First-principles data

HSE06 run on (1 1 0)-oriented CuMgScZn surface [F4̄3m], thickness t = 6.8 Å finished: computed VBM–CBM gap = 0.00 eV
PBEsol run on (1 0 0)-oriented P₃Tc₂ surface [C2/m], thickness t = 20.4 Å finished: computed VBM–CBM gap = 0.00 eV
HSE06 run on Se₄Tl₄Zr [C2/m], isolated sheet, 2-layer stack finished: computed VBM–CBM gap = 1.61 eV
PBEsol run on Ag₃Al₈Ir₂Ni₂Pt [Amm2] finished: computed VBM–CBM gap = 0.00 eV
HISS run on S₂W₃ [I4/mmm] finished: computed VBM–CBM gap = 0.00 eV
HSE06 run on Mo₆V [R3̄m] finished: computed VBM–CBM gap = 0.00 eV
HISS run on (0 0 1)-oriented BRbS₃ surface [P2₁/c], thickness t = 8.4 Å finished: computed VBM–CBM gap = 4.00 eV
LDA run on SSb₂Se₂ [R3̄m] finished: computed VBM–CBM gap = 0.00 eV; vs expt.: SSb2Se2 (alloy, Pnma): band gap = 1.25 eV (nanostructure, optical absorption)
HSE06 run on CaMg3Zn [P21/m], (010) surface, 6.4 Å film finished: computed VBM–CBM gap = 0.00 eV
GW (G₀W₀@HSE06) run on PbSe₂Zn [P6₃mc] finished: computed VBM–CBM gap = 1.41 eV
LDA run on Al₂H₂Sr, (112̄0)-oriented film, around 14 Å in thickness finished: computed VBM–CBM gap = 0.00 eV
PBEsol run on (0 1 0)-oriented SSeZr surface [Pnma], thickness t = 7.7 Å finished: computed VBM–CBM gap = 0.83 eV; vs expt.: SSeZr (P-3m1): band gap = 1.46 eV (single crystal, n-type, approximate)
HSE06 run on AgAs2 [P21/c], (001) surface, 11.5 Å film finished: computed VBM–CBM gap = 0.00 eV
r2SCAN run on Nb4Pd4Si3Ge [Pm] finished: computed VBM–CBM gap = 0.00 eV
HISS run on NbS₄Se₂Sn₂ [C2/m], isolated sheet, 3-layer stack finished: computed VBM–CBM gap = 0.00 eV
rev-vdW-DF2 run on CuPt₂Sc₄Zn [C2/m] finished: computed VBM–CBM gap = 0.00 eV
GW (G₀W₀@r²SCAN) run on Au₃O₆Tl [C2/m] finished: computed VBM–CBM gap = 2.33 eV
r²SCAN+D3(BJ) run on Rh2CuAl [Fm-3m], (110) surface, 8.3 Å film finished: computed VBM–CBM gap = 0.00 eV
OFR2 run on SrAu2Ga2Sn, (11-20) film, about 9 Å thick, with Cd for the outermost Au finished: computed VBM–CBM gap = 0.00 eV
HSE06 run on (1 1 0)-oriented Br₂Ca₃O₄Si surface [P1̄], thickness t = 8.8 Å finished: computed VBM–CBM gap = 4.95 eV
r2SCAN run on (112̄0)-oriented Al₂MgPt₄Y surface [R3̄m], thickness t = 4.3 Å finished: computed VBM–CBM gap = 0.00 eV
AM05 run on LiReO3 [R3c] finished: computed VBM–CBM gap = 0.00 eV
HSE06+D3 run on Hf3ZrS2Se6 [Pm], sheet, 1 layer finished: computed VBM–CBM gap = 1.34 eV
HSE06@PBE run on ordered MoSe₀.₅S₀.₂₅Te₁.₂₅ [Cm] finished: computed VBM–CBM gap = 0.92 eV